First-principles data

| crystal | space group | measured | theory | result |
|---|---|---|---|---|
| B₂HfO₅ | P2₁/c, monoclinic | a = 4.385, b = 6.906, c = 8.976 Å (X-ray diffraction, on the paper's own axes) | revPBE | a-axis lattice constant 4.451 Å; b lattice parameter 6.997 Å; length of lattice vector c 9.092 Å; lattice angle β 90.54 deg |
| AsNaSe₂ | Pbca, orthorhombic | a = 5.83, b = 24.27, c = 11.82 Å (diffraction, on the paper's own axes) | r²SCAN0 | a-axis lattice constant 5.853 Å; b lattice parameter 24.470 Å; length of lattice vector c 11.956 Å |
| Cs₂HgSe₈Sn₃ | P2₁2₁2₁, orthorhombic | a = 7.92, b = 12.666, c = 18.538 Å (293 K, diffraction, on the paper's own axes) | PBE+D3 | a-axis lattice constant 7.954 Å; b lattice parameter 12.554 Å; length of lattice vector c 18.543 Å |
| HoN | Fm-3m | a = 4.877 Å (NaCl type) | DFT-PBE | a-axis lattice constant 4.876 Å |